- Au1 Pt2 in I4/mmm, (110) face, film thickness 4.0 Å: HSEsol vacuum work function 5.83 eV
- chromium(III) iodide in P-31m: optB88-vdW maximum local spin moment 3.001 μ_B [lab value: CrI3 (R-3): ordered moment 3 μB (for Cr, 4 K, neutron powder diffraction)]
- W2ReS4Se2 in Cm, sheet, 1 layer: DFT (r2SCAN) (remark: doubtful) vacuum work function 4.14 eV
- ScAuCuGa in F-43m, (110) surface, 11.2 Å film: r2SCAN+SOC DOS near EF (about ±0.2 eV) 0.432 states/eV per atom
- Ti5Ru4Al in P4/mmm, (110) surface, 6.5 Å film: PET-MAD-S 1.6 (machine-learned potential) surface energy σ 2.47 J/m^2
- C1 Rh3 Sc1 in Pm-3m, Mg-on-Sc substitution (Mg_{Sc}), site fraction 1/8: r2SCAN+D3(BJ)-ATM (remark: doubtful) substitution energy 1.25 eV
- MgScPd4Ga2 in R-3m, (10-10) surface, 5.1 Å film: DFT (r2SCAN) DOS near EF (about ±0.2 eV) 0.444 states/eV per atom
- Ba3Pd2Ge4, (110) film, about 8 Å thick (on the ordered crystal's own axes), with Pt for the outermost Pd: BEEF-vdW DOS near EF (about ±0.2 eV) 0.649 states/eV per atom